* Au3Ta7O19 (space group P63/m): r2SCAN+rVV10 volume 12.0 Å³/atom
* monoclinic W3Ba2O10 (space group C2/m), (100) surface plane: r2SCAN+rVV10 surface energy 0.86 J/m2
* orthorhombic MoWO4 (space group Cmmm): r2SCAN+U volume 11.8 Å³/atom
* monoclinic FeMgGe2O6 (space group C2/c), temperature: 300, mass of: Fe, mass: 180.0: Boltzmann equation in r2SCAN+U, with Fe's mass set to 180 mean width of the phonons, as a share of their frequency, at 300 K by the Boltzmann equation in r2SCAN+U, with one element's mass changed 1.37 %, share of the lattice thermal conductivity that is tunnelling between modes at 300 K by the Boltzmann equation in r2SCAN+U, with one element's mass changed 4.49 %, share of the heat-carrying phonons' scattering that is by four-phonon collisions at 300 K by the Boltzmann equation in r2SCAN+U, with one element's mass changed 5.9 %, free path beyond which half of the heat is carried at 300 K by the Boltzmann equation in r2SCAN+U, with one element's mass changed 87.7 nm
* rhombohedral MoBi6O12 (space group R-3): r2SCANh net moment 0.00 μB/atom
* cubic In4Mo (space group Im-3m), compare: elements: DFT-PBEsol band gap in PBEsol 0.00 eV
* takedaite (Ca3B2O6): DFT-r2SCAN density 3.12 g/cm³, energy above competing phases -52 meV/atom, cohesive energy 6.39 eV/atom; vs experimental value: density = 3.096 g/cm³ (calculated from X-ray cell)
* rhombohedral AlZnPS (space group R3m): HSEsol computed band gap 2.85 eV
* Hg3CrO6 (space group P-1): r2SCAN+rVV10 volume 14.9 Å³/atom
* BiSb3Te6 (space group Pm): r2SCAN+rVV10 bulk modulus 30 GPa; vs experimental value: BiSb3Te6 (alloy, R-3m): bulk modulus = 39 GPa (ultrasonic pulse-echo)
* CuTaS3 (space group Pnma), temperature: 300: DFT-HSE06 lattice thermal conductivity in its best direction at 300 K by the Boltzmann equation in HSE06 14.04 W/(m K), mean lattice thermal conductivity with one isotope of each element at 300 K by the Boltzmann equation in HSE06 7.05 W/(m K), share of the heat-carrying phonons' scattering that is by four-phonon collisions at 300 K by the Boltzmann equation in HSE06 6.3 %, free path beyond which half of the heat is carried at 300 K by the Boltzmann equation in HSE06 95.2 nm, lattice thermal conductivity along a at 300 K by the Boltzmann equation in HSE06 3.42 W/(m K), lattice thermal conductivity along b at 300 K by the Boltzmann equation in HSE06 14.04 W/(m K)
* monoclinic Li2SiS3 (space group Cc), (010) surface plane: r2SCAN+rVV10 surface energy 0.64 J/m2
* Hf2CN (space group R-3m): DFT-r2SCAN phonon-limited resistivity at 300 K 10.9 μΩ cm
* tetragonal AlZn2CuTe4 (space group I-42m): DFT-HSE06 computed band gap 2.15 eV
* tetragonal Ir3WTi4 (space group I4/mmm): Meep, on r2SCAN wire-grid extinction ratio at 248 nm 32.7 dB, wire-grid transmittance at 248 nm 54 %
* trigonal SrGe2 (space group P-3m1), (10-11) surface plane: DFT-r2SCAN surface energy 0.70 J/m2
* Co4Ga3Ge (space group R3): DFT-r2SCAN net moment 0.40 μB/atom
* monoclinic Mn3Tl2Te6 (space group C2/m): phonons alone in PBEsol, with the spins held in order, at 300 K phonon-limited mean free path of electrons at 300 K 4.29 nm, phonon-limited resistivity at 300 K 99.95 μΩ cm
* LiCd2InTe4 (space group I-42m), (102) surface: r2SCAN+rVV10 surface energy 0.41 J/m2
* chalcopyrite GaCuTe2: AMSET without the carriers' screening of phonons (r2SCAN's bands fitted to HSE06's, with spin-orbit coupling) Seebeck coefficient with 10¹⁹ electrons per cm³ at 600 K by AMSET -287 μV/K, rate at which polar phonons scatter electrons in the pure crystal at 600 K 24.1 per ps, share of polar phonons in the pure crystal's scattering of electrons at 600 K 73 %
* Tl2MgSiTe4 (space group I-42m): strained cells' levels (r2SCAN, without spin-orbit coupling) holes' deformation potential 2.6 eV
* tetragonal In4Pd2Y (space group P4/mmm): DFT-r2SCAN bulk modulus 86 GPa
* tetragonal Ga5CoTb (space group P4/mmm): DFT-PBEsol energy of formation -0.52 eV/atom
* rhombohedral LaKTe2 (space group R-3m): r2SCAN+rVV10 shear modulus 17 GPa, Young's modulus 43 GPa
* rhombohedral In2TeSe (space group R3m): DFT-HSE06 computed least direct gap 0.80 eV
* tetragonal Al4Fe5Si (space group P4/mmm): DFT-r2SCAN bulk modulus 159 GPa
* monoclinic BiO2 (space group C2/c): r2SCAN+U+rVV10 density 9.54 g/cm³, energy above competing phases -23 meV/atom
* orthorhombic In4AsP3 (space group Amm2): r2SCAN+rVV10 energy of formation -0.35 eV/atom
* orthorhombic ZnBa (space group Pnma), (102) surface plane: DFT-r2SCAN surface energy 0.48 J/m2
* orthorhombic Ga2SrSe4 (space group Cccm), (011) surface plane: r2SCAN+rVV10 surface energy 0.37 J/m2
* orthorhombic PdLi2O2 (space group Immm): HSE06+D3 computed least direct gap 3.84 eV, density 5.18 g/cm³, energy above competing phases -68 meV/atom; vs experimental value: density = 4.85 g/cm³ (Li2CuO2 type, single crystal, X-ray density, single-crystal X-ray diffraction)
* Ni9SiSb2 (space group R-3m): DFT-r2SCAN net moment 0.00 μB/atom